[MACE-MPA-0 (machine-learned potential)] MoPd3 (space group I4/mmm): bulk modulus K = 203 GPa
[hybrid DFT (HSE06)] lead tin telluride Pb3SnTe4 (space group #166): volume per atom = 34.0 Å^3/atom
[DFT (PBEsol)] ordered Ga0.4Al0.6P0.8As0.2 (space group #44): volume per atom = 20.8 Å^3/atom
[vdW-DF3-opt1] yttrium scandium gallium nitride YScGa2N4 (space group #123): DOS near E_F (about ±0.2 eV) = 0.126 states/eV per atom
[PET-MAD-S 1.6 (machine-learned potential)] MgCdHg2Se4 (space group Pm): volume per atom = 28.7 Å^3/atom
[DFT (r2SCAN)] BAsO4 (space group #216), same cell size and shape as BNbO4 (remark: doubtful: two programs disagree under PBEsol): total (electronic + ionic) dielectric constant = 19.6
[PET-MAD-S 1.6+D3(BJ) (machine-learned potential)] LaLu2F3At6 (space group #8): G_VRH = 14.77 GPa, Young's modulus E in the Hill approximation = 37.93 GPa, ν_H = 0.284
[DFT (PBEsol)] rock-salt NaBr (space group #225), sheared by +3.38% between the [110] and [001] axes: theoretical band-gap energy = 4.00 eV [experiment: unstrained NaBr (Fm-3m): band gap = 7.1 eV]
[DFT (r2SCAN)] Ta-W-Al compound TaWAl (space group #42): ρ = 13.21 g cm⁻³, mean NN distance = 2.733 Å, lattice parameter along the a axis = 4.760 Å, unit-cell edge length b = 14.28 Å, lattice constant c = 8.695 Å, mean distance d_avg of the 14 nearest atoms from the Ta site = 2.965 Å
[DFT (PBEsol)] Pd-Ga-In compound PdGaIn4 (space group #123) (remark: doubtful): DOS near E_F (about ±0.2 eV) = 0.318 states/eV per atom
[PET-MAD-S 1.6 (machine-learned potential)] TaMoSi (space group Ima2): lowest ω_opt(Γ) (< 0 if imaginary) = 124.1 cm^-1
[DFT (r2SCAN)] lanthanum indium telluride LaInTe (space group #129) (remark: without LO-TO splitting): highest Γ-point phonon frequency = 149 cm^-1
[DFT (r2SCAN)] gallium aluminum nitride GaAl2N3 (space group #186), (0001) biaxial strain, ε = -1%: lowest ω_opt(Γ) (< 0 if imaginary) = 80.75 cm^-1, direction-averaged lattice contribution to the thermal conductivity at 300 K = 176.5 W m⁻¹ K⁻¹, κ_L perpendicular to c at 300 K = 211.8 W m⁻¹ K⁻¹, phonon thermal conductivity along the c-axis at 300 K = 106.1 W m⁻¹ K⁻¹, isotropic average of the lattice thermal conductivity tensor at 300 K in the absence of isotopic disorder = 186.3 W m⁻¹ K⁻¹
[DFT (r2SCAN)] Mg-Ni-Cu-Sn compound MgNiCuSn (space group #216): ρ(300 K) = 10.0 μΩ-cm
[hybrid DFT (HSE06)] B1 ZnO (remark: without LO-TO splitting): highest Γ-point phonon frequency = 236 cm^-1 [experiment: ZnO (P63mc): highest zone-centre phonon = 552 cm⁻¹ (the silent B1 mode, at 10 K, by inelastic neutron scattering, on a single crystal)]
[SevenNet-0 (machine-learned potential)] calcium palladium fluoride CaPdF5 (space group #15) (remark: without LO-TO splitting): highest Γ-point phonon frequency = 558 cm^-1
[DFT (PBEsol)] magnesium bismuth zirconium oxide MgBi2ZrO6 (space group #148): total (electronic + ionic) dielectric constant = 48.0
[DFT (r2SCAN)] orthorhombic GdScO3, ε_[001] = -1%, uniaxial (remark: without LO-TO splitting): highest Γ-point phonon frequency = 667 cm^-1 [experiment: unstrained GdScO3 (Pnma): highest zone-centre phonon = 669 cm⁻¹ (single crystal, polarized Raman scattering at room temperature)]
[PET-MAD-S 1.6 (machine-learned potential)] Ru-Mo-Al compound RuMo2Al (space group #40) (remark: without LO-TO splitting): highest Γ-point phonon frequency = 340 cm^-1
[RS-DDH] cesium iodide CsI2 (space group #12): theoretical band-gap energy = 3.06 eV
[PET-OMat-S (machine-learned potential)] cooperite (PtS), under biaxial strain of -2.4% in the (110) plane, other dimensions fixed: strain energy = 22.29 meV/atom, average of the two in-plane principal stresses (tension taken as positive) = -8.686 GPa
[hybrid DFT (HSE06)] Hg3SSe2 (space group I-4m2): volume per atom = 28.3 Å^3/atom
[DFT (PBEsol)] HfMoCN (space group #174): lowest ω_opt(Γ) (< 0 if imaginary) = 119.3 cm^-1
[r2SCAN+D3(BJ)] NaHClBr (space group #8): electron effective mass m* = 0.41 m₀
[HSE12s] Ti-Pd compound Ti3Pd5 (space group #123), (110) biaxial strain, ε = -0.8%: strain energy = 2.024 meV/atom, average of the two in-plane principal stresses (tension taken as positive) = -2.731 GPa
[WC] Y-Pt-In compound YPt2In (space group #225) (remark: doubtful: it includes the strain energy of another functional's geometry): enthalpy of formation = -0.91 eV atom⁻¹
[DFT (r2SCAN)] ordered Mg0.25Cd0.75Se0.25Te0.75 (space group #25), ε_[010] = +1%, uniaxial: strain energy = 0.426 meV/atom, σ (uniaxial, tension positive) = 0.410 GPa
[DFT (r2SCAN)] TaNi6In (space group P-6m2): volume per atom = 12.2 Å^3/atom
[hybrid DFT (HSE06)] Hf-Rh-Zn compound Hf4RhZn (space group #123), (001) biaxial strain, ε = +3%: lowest ω_opt(Γ) (< 0 if imaginary) = 55.51 cm^-1
[MACE-MPA-0 (machine-learned potential)] V-Ni-Zn compound VNi2Zn (space group #123): lowest ω_opt(Γ) (< 0 if imaginary) = 120.5 cm^-1
[r2SCAN+SOC] Sr-Cu-Zn-In compound SrCuZn2In (space group #44): enthalpy of formation = -0.24 eV atom⁻¹
[r2SCAN+SOC] barium strontium palladium silicide BaSrPdSi (space group #160): DOS near E_F (about ±0.2 eV) = 0.613 states/eV per atom